Within DFT (PBEsol), SrNiF6 (space group R-3m) is found to have a V/N of 12 Å3/atom. As measured, it has a volume of 12.02 Å³/atom (diffraction).
Within HSE06 hybrid DFT, Na2LaScSeS3 (space group Pm) is found to have a V/N of 24 Å3/atom.